CaIn2S4 (space group Fddd, no. 70) was studied in HSE06, where its theoretical energy gap equals 3.14 eV. In experiments on CaIn2S4 (Fd-3m), the band gap is 1.98 eV.
Within HSEsol, Na2HgSiO4 (space group Pc) is found to have a theoretical energy gap of 3.15 eV.
Ni3TeO6 (space group Ia-3, no. 206) was studied in HSE06, where its theoretical energy gap equals 3.02 eV. As measured, Ni3TeO6 (R3) has an optical gap of 2.6 eV (roughly, the onset of strong interband transitions, at 4.2 and 300 K, from optical transmittance, on a single crystal).
Within HSE06, alpha-TeO2 is found to have a theoretical energy gap of 4.18 eV. In experiments on TeO2 (P41212), the optical gap is 3.75 eV (α).
Sr3CrO5 (space group P4/ncc, no. 130) was studied in HSE06, where its theoretical energy gap equals 3.55 eV.
KSbS2 (space group C2/c) was studied in HSE06, where its theoretical energy gap equals 2.34 eV. Experiment gives KSbS2 (C2/c) a band gap of 1.67 eV (polycrystal, 300 K, database entry flagged as not calculated).
Within HSE06, Bi2GeO4(SO4) (space group I-4, no. 82) is found to have a theoretical energy gap of 4.16 eV.
Within HSE06, Li4Al4AsSe6Br (space group F-43m, no. 216) is found to have a theoretical energy gap of 3.30 eV.
Within HSE06, PbMg8Hf7F48 (space group Fm-3m, no. 225) is found to have a theoretical energy gap of 6.28 eV.
BaCu4Se2S (space group Cmcm, no. 63) was studied in HSE06, where its theoretical energy gap equals 0.83 eV.
Be3Si3B2N8 (space group Pc) was studied in HSE06, where its theoretical energy gap equals 6.24 eV.
Within HSEsol, Ca5Ag12CdTe12 (space group P-1) is found to have a theoretical energy gap of 0.92 eV.
Within HSE06, MgH2 (space group Fm-3m) is found to have a theoretical energy gap of 0.00 eV.
Within r2SCAN, NaCu4Zn5Sn2 (space group P4/mbm, no. 127) is found to have a theoretical energy gap of 0.00 eV.
Within r2SCAN, Mn4GeBi (space group P4/nmm) is found to have a theoretical energy gap of 0.00 eV.
Within HSE06, BaMgGeO4 (space group P63, no. 173) is found to have a theoretical energy gap of 5.48 eV.